Measurements on unstrained HgMoO4 (C2/c) find a volume of 13.58 Å³/atom (diffraction). Within MACE-MPA-0 (machine-learned potential), HgMoO4 (C2/c, No. 15) (under biaxial strain of -1.2% in the (100) plane) is found to have a mean atomic volume of 14.7 A^3/atom. Within r2SCAN, CuAu-ordered In0.5Ga0.5P (P-4m2, No. 115) (+1% [001] uniaxial strain) is found to have a mean atomic volume of 22.9 A^3/atom. Within GFN1-xTB (tight binding), CoSi (Pnma, No. 62) (under biaxial strain of +2.4% in the (001) plane) (remark: doubtful: it relaxed to a cell whose proportions differ from the given one's by over 8%) is found to have a mean atomic volume of 12.8 A^3/atom. Within PET-OMat-S (machine-learned potential), CaLa2Ir (R3m, No. 160) (P = 6 GPa) is found to have a mean atomic volume of 31.0 A^3/atom. In the lab, unstrained VTe2 (C2/m) shows a volume of 24.47 Å³/atom (diffraction). Within r2SCAN+D3(BJ), 1T-VTe2 (under biaxial strain of -1.5% in the (0001) plane) is found to have a mean atomic volume of 25.5 A^3/atom. SnGe4Pb7 (P3m1) was studied in HISS, where its mean atomic volume equals 28.0 A^3/atom. KZrPO5 (C2/c, No. 15) was studied in r2SCAN, where its mean atomic volume equals 13.7 A^3/atom. Within r2SCAN, Sn4Ge7Pb (P3m1) is found to have a mean atomic volume of 28.3 A^3/atom. Within WC, RbNaOsO4 (I-4, No. 82) is found to have a mean atomic volume of 20.9 A^3/atom. Within PET-OMat-S (machine-learned potential), ZrAl2Mn3 (P4/mmm, No. 123) (remark: doubtful: it relaxed to a cell whose proportions differ from the given one's by over 8%) is found to have a mean atomic volume of 14.3 A^3/atom. Within r2SCAN+rVV10, AlSiTe (R-3m, No. 166) is found to have a mean atomic volume of 27.1 A^3/atom. Ag2HgGeS3Te (Cm) was studied in SevenNet-0 (machine-learned potential), where its mean atomic volume equals 26.0 A^3/atom.